Simulation summary

According to PET-MAD-S 1.6 (machine-learned potential), hexagonal YAlO3 [P63/mmc] has a volume per atom of 11.8 Å3/atom. As measured, it has a volume of 12.34 Å³/atom (diffraction).
According to Stillinger-Weber (force field), CdHgZn2Se4 [P3m1, #156] (P3m1 order with 30% unlike pairs) has a volume per atom of 25.2 Å3/atom.
At the MACE-MPA-0 (machine-learned potential) level, MgZn4S4Se [R3m] (+4.5% uniaxial strain along [0001], other dimensions held) shows a strain energy of 15.31 meV per atom and a σ (uniaxial, tension positive) of 4.890 GPa.
According to DFT-LDA, Sr3Fe2O5 [Immm, #71] (+0.5% biaxial strain in the (001) plane) has a density of states within about 0.2 eV of the Fermi energy of 0.495 states/eV per atom, a degree of spin polarisation around EF of -70.24 % and a maximum local spin moment of 2.308 μ_B. Measurements on Sr3Fe2O5 (Immm) find an ordered moment of 2.76 μB (for Fe, at 1.4 K, by neutron diffraction, on a powder).
According to DFT (PBE), SiGe [Cm, #8] (-3% uniaxial strain along [100]) (remark: doubtful: so small a gap may close between the k-points) has a theoretical VBM–CBM gap of 0.03 eV. When Si0.5Ge0.5 (alloy, amorphous) is measured, the optical gap is 1.43 eV (film, hydrogenated a-Si,Ge:H, about 50 at.% Ge, magnetron sputtered, Tauc plot).
According to PET-OMAD-S (machine-learned potential), In3GaAs2Bi2 [R3m, #160] (remark: without LO-TO splitting) has a highest-frequency Γ mode without LO–TO splitting of 206 cm^-1.
According to HSE06 hybrid DFT, a sheet of Hf2TiSnS8 has an ionization potential (IP) of 6.85 eV.
According to r2SCAN meta-GGA, Zn6SeTe5 [P3m1, #156] (+1% uniaxial strain along [1-100]) has a CBM effective mass of 0.17 m0.
According to LAK, HfMoWTiO8 [Pmmm, #47] (+2% biaxial strain in the (100) plane) (remark: doubtful: the average over energy may be far from the value at the Fermi level itself, and can even change the other way) has a density of states within about 0.4 eV of the Fermi energy of 0.318 states/eV per atom.
According to DFT (PBE), MnFe2Co2 [Fmmm, #69] (+1.5% biaxial strain in the (001) plane) has a density of states within about 0.2 eV of the Fermi energy of 1.071 states/eV per atom, a degree of spin polarisation around EF of 8.45 % and a maximum local spin moment of 2.487 μ_B.
At the DFT-LDA level, SiGe3 [Cmcm, #63] shows a minimum optical phonon frequency ω_min at the Γ point (imaginary modes negative) of 58.25 cm^-1.
At the PBE+U level, Rb3AgMnO4 [C2/c, #15] shows an enthalpy of formation of -1.44 eV atom⁻¹.
According to PBE0, zinc-blende CdS [F-43m] (-0.75% biaxial strain in the (110) plane) has a theoretical VBM–CBM gap of 2.61 eV. When unstrained CdS (sphalerite, F-43m) is measured, the band gap is 2.42 eV (298 K).
According to revTPSS, Ni4InGe [P-6m2, #187] has a theoretical VBM–CBM gap of 0.00 eV.
According to r2SCAN meta-GGA, wurtzite AlN [P63mc] (+1.2% biaxial strain in the (0001) plane) (remark: without LO-TO splitting) has a highest-frequency Γ mode without LO–TO splitting of 730 cm^-1. In the lab, AlN (F-43m) shows a highest zone-centre phonon of 646 cm⁻¹ (film, infrared spectroscopic ellipsometry).
At the DFT (PBEsol) level, B1 NaI (-3% uniaxial strain along [111]) shows a cell length a of 6.378 Å, a mass density of 3.841 g/cm3, a nearest-neighbor distance averaged over all atoms of 3.189 Å, a minimum first-shell distance around I of 3.189 Å, a distance from iodine to the furthest atom in its first coordination sphere of 3.189 Å and a ⟨ε⊥⟩ of 1.023 %. In experiments on unstrained NaI (NaCl type, Fm-3m), the density is 3.667 g/cm³ (293 K, X-ray). In experiments on unstrained NaI (rock-salt (B1), Fm-3m), a = 6.46 Å (298 K).
At the DFT (PBE) level, Ti3Ni2Ga6 [Pmmn, #59] shows an enthalpy of formation of -0.43 eV atom⁻¹.
At the HSE06 hybrid DFT level, cubic Rb2S shows a theoretical VBM–CBM gap of 2.81 eV.
At the HSE06@PBE level, CdZnSSe [P3m1, #156] (-2.4% biaxial strain in the (0001) plane) shows a theoretical direct band gap of 1.988 eV. In the lab, Cd0.5Zn0.5S0.5Se0.5 (wurtzite, P63mc) shows a band gap of 2.43 eV (film, 300 K, optical transmission).
At the DFT-LDA level, KZn2Al2 [I4/mmm, #139] (remark: without LO-TO splitting) shows a highest-frequency Γ mode without LO–TO splitting of 285 cm^-1.
At the DFT (PBE) level, Zn3SeTe2 [P3m1, #156] shows an elastic stiffness constant C13 of 26.42 GPa, an elastic stiffness constant C33 of 90.01 GPa, an elastic stiffness constant C44 of 20.76 GPa, a ν (Hill average) of 0.285, a longitudinal wave speed cL in a polycrystal of 3.840 km/s and a transverse sound velocity vt of the polycrystalline aggregate of 2.106 km/s.
According to rev-vdW-DF2, Hf4CN3 [Cmmm, #65] (+1% biaxial strain in the (001) plane, other dimensions held) has a density of states within about 0.2 eV of the Fermi energy of 0.273 states/eV per atom.
At the DFT (PBE) level, CdHgSe2 [P-4m2] (remark: doubtful) shows an elastic stiffness constant C44 of 20.68 GPa, a ν (Hill average) of 0.357, a longitudinal wave speed cL in a polycrystal of 3.109 km/s, a transverse sound velocity vt of the polycrystalline aggregate of 1.466 km/s and a Debye temperature derived from elastic moduli of 157.8 K.
At the GFN1-xTB (tight binding) level, Ti4CN3 [Pmmm, #47] (+3% biaxial strain in the (001) plane) shows a strain energy of 22.45 meV per atom and an average in-plane stress (tensile positive) of 11.73 GPa.